Formula	Space group	Case	Theory	Result	experimental value
Zr3La6N10	C2/m, no. 12	-	r2SCAN	net magnetization 0.00 μB/atom	-
Hf4Pt4InSn3	P-43m	-	r2SCAN	cell volume per atom 21.3 Å^3/atom	-
α-bismuth sesquioxide	P21/c, no. 14	ion: Cu, by: interstitial, directions: 1	HSE06 (on a learned potential's structures, which DFT didn't relax again where its forces were small, with any size correction from that potential's own relaxations, and in HSE06's lattice)	copper interstitial migration energy along the most favorable pathway (HSE06) 0.8 eV	-
Pd2Fe	P-3m1, no. 164	(0001) surface	r2SCAN	surface energy 1.17 J m-2	-
Nd2Te3O12	C2/c, no. 15	-	r2SCAN	bulk modulus K 84 GPa	-
CdW2Ti	P4/nmm, no. 129	-	r2SCAN	theoretical band gap 0.00 eV	-
Zr6N5	C2/m, no. 12	-	r2SCAN	formation energy from the elements -1.80 eV atom⁻¹	-
AlInSb2	P-4m2, no. 115	-	HSE06	theoretical smallest direct gap 1.27 eV; theoretical E_gap with SO coupling 1.03 eV	-
rhombohedral Sn2K2O3	-	-	r2SCAN+rVV10	cell volume per atom 20.7 Å^3/atom	volume = 21.28 Å³/atom (diffraction)
Bi2Ta4Hf2Na	I4/mmm, no. 139	-	r2SCAN	bulk modulus K 73 GPa	-
Ti6C5O	P4/mmm, no. 123	-	PBEsol	bulk modulus K 263 GPa	-
BeCoLa	P4/nmm, no. 129	-	r2SCAN	cell volume per atom 17.9 Å^3/atom	-
Zn2LiPSe	R3m, no. 160	-	a fit to the RPA's screening (on r2SCAN's bands)	screening parameter μ 1.24 Å⁻¹	-
Zn2Sb6Te4Se5S2	P-3m1, no. 164	-	r2SCAN+rVV10	modulus of rigidity (G) 20 GPa; Young modulus 50 GPa	-
Al3FeO6	R3, no. 146	(01-12) surface	r2SCAN	surface energy 1.71 J m-2	-
Cs2H3N	Pnna, no. 52	(121) surface	r2SCAN	depth of the valence band maximum below the vacuum level in semilocal DFT 2.91 eV; electron affinity at the semilocal level 0.03 eV	-
VCuS3	C2221, no. 20	(110) surface	r2SCAN	surface energy 0.05 J m-2	-
B2 FeTi	-	(111) surface, without spin polarization	r2SCAN	surface energy 3.25 J m-2	-
CeNiCu	Pnma	-	PBEsol	modulus of rigidity (G) 27 GPa; Young modulus 74 GPa	-
lutetium scandium oxide	Ibca, no. 73	-	HSE06	theoretical smallest direct gap 5.67 eV	-
AlYS3	C2/c, no. 15	-	r2SCAN+rVV10	theoretical band gap 2.72 eV	-
Pb2O3	R-3	-	HSE06	theoretical band gap 3.26 eV	-
Bi3Sn2Ti9K	C2/m, no. 12	-	r2SCAN+rVV10	maximum magnetic moment on an individual atom 0.94 μB; magnetization 0.00 T; magnitude of the spin polarization at the Fermi level 0.00 %	-
carbonyl sulphide	R3m, no. 160	-	r2SCAN+rVV10	cell volume per atom 20.3 Å^3/atom	-